Simulation summary

With PET-MAD-S 1.6 (machine-learned potential), we obtain for TiAgAl3 [P3m1] (at 10 GPa) a volume of 16 Å³ per atom.

With Stillinger-Weber (force field), we obtain for rhombohedral CdHg2Zn2S5 [R3m, rhombohedral] a volume of 23 Å³ per atom.

Calculations on NaNbS2 [P-6m2] with r2SCANh+SOC yield a volume of 18 Å³ per atom. Measurements on NaNbS2 (P63/mmc) find a volume of 17.81 Å³/atom (diffraction).

Calculations on Pb2Sn2SeS3 [Cmmm] (+0.5% uniaxial strain along [001]) with HISS yield a volume of 26 Å³ per atom.

Calculations on monoclinic V2W2Mo3 [C2/m, monoclinic] (-2.25% biaxial strain parallel to (001)) with PET-OMAD-S (machine-learned potential) yield a volume of 14 Å³ per atom.

Calculations on orthorhombic NiCu5 [Cmmm, orthorhombic] with PET-OMAD-S (machine-learned potential) yield a volume of 11 Å³ per atom.

Calculations on rhombohedral B5P2Bi2Sb [R3m, rhombohedral] with PET-OMat-S (machine-learned potential) yield a volume of 17 Å³ per atom.

Calculations on rhombohedral InGa6N7 [R3m, rhombohedral] with GFN1-xTB (tight binding) yield a volume of 13 Å³ per atom.